Simulation summary

Sr$_{5}$SbP$_{2}$O$_{12}$ (P2/m, no. 10) | PBEsol | density of states within about 0.4 eV of the Fermi energy 0.110 states/eV per atom
CuPt-ordered GaP$_{0.5}$As$_{0.5}$, neutral native As interstitial (As$_{\mathrm{i}}$), 28-atom cell, chemical potentials of the pure elements | PBE | defect formation enthalpy ΔH$_{f}$ 3.4 eV
SnPb3C2Ge2 (P3m1), (11-20) surface, 10.3 Å film | PBE | density of states within about 0.2 eV of the Fermi energy 0.309 states/eV per atom
ordered Cd$_{0.5}$Hg$_{0.5}$Se$_{0.5}$Te$_{0.5}$ (P3m1, no. 156) | LDA | a-axis lattice constant 4.419 angstrom | c-axis length 7.232 angstrom | density 7.054 g/cm^3 | average nearest-neighbour interatomic distance 2.661 angstrom | shortest nearest-neighbor distance 2.610 angstrom
SbSI (Pnma, no. 62), Se incorporated on the S sublattice (Se$_{\mathrm{S}}$), 1 out of 8 | MACE-MPA-0+D3(BJ) (machine-learned potential) | substitution energy 0.2 eV
ordered SnS$_{1.5}$Te$_{0.5}$ (P3m1, no. 156), neutral antisite S on the Sn sublattice (S$_{\mathrm{Sn}}$) (next to 6 S), 24-atom cell, chemical potentials of the pure elements | PBE+D3 | defect formation enthalpy ΔH$_{f}$ 2.6 eV
FePt$_{2}$Ni$_{4}$ (R$\bar{3}$m, no. 166), (11$\bar{2}$0) surface plane, d$_{slab}$ = 4.0 Å | SevenNet-l3i5 (machine-learned potential) | surface energy σ 1.8 J/m2
WGeSi (Cmmm, no. 65), (100) surface plane, d$_{slab}$ = 4.7 Å | PET-OMAD-S (machine-learned potential) | surface energy σ 1.9 J/m2
InGaAl2Sb4 (Pm) | PBEsol (remark: doubtful: the gap is so narrow that the bands may be inverted) | harmonic mean of the directional hole effective masses 0.082 m₀
ordered ZnS$_{0.6}$Se$_{0.4}$ (R3m, no. 160), (11$\bar{2}$0) surface plane, d$_{slab}$ = 3.9 Å | RPBE | EA 2.7 eV
NbSe2 (R-3m), sheet, 2 layers | optB88-vdW | workfunction 5.2 eV; vs measured: NbSe2 (P63/mmc): work function 5.9 eV
defect stannite ZnIn2Se4 (I-42m) | PBEsol | average volume per atom 27 A^3/atom; vs measured: ZnIn2Se4 (I-4): volume 26.60 Å³/atom (diffraction)
TiSiO$_{4}$ (Pmc2$_{1}$, no. 26) | WC (remark: doubtful) | m$_{e}$* 2.41 m₀
BeNi$_{3}$Al$_{2}$ (Cmmm, no. 65), (010) surface plane, d$_{slab}$ = 6.0 Å | PW91 | density of states within about 0.2 eV of the Fermi energy 0.480 states/eV per atom
ordered Ge$_{1.5}$Si$_{1.5}$N$_{4}$ (Pm, no. 6), Se incorporated on the N sublattice (Se$_{\mathrm{N}}$) (site 6 of 8), 1 out of 16 | PBE (remark: doubtful) | substitution energy 4.4 eV
RhAl$_{3}$ (Pm$\bar{3}$m, no. 221), neutral Al-site vacancy (V$_{\mathrm{Al}}$), aluminum-rich, 32 atoms/cell | PET-OMAD-S (machine-learned potential) | defect formation enthalpy ΔH$_{f}$ 0.5 eV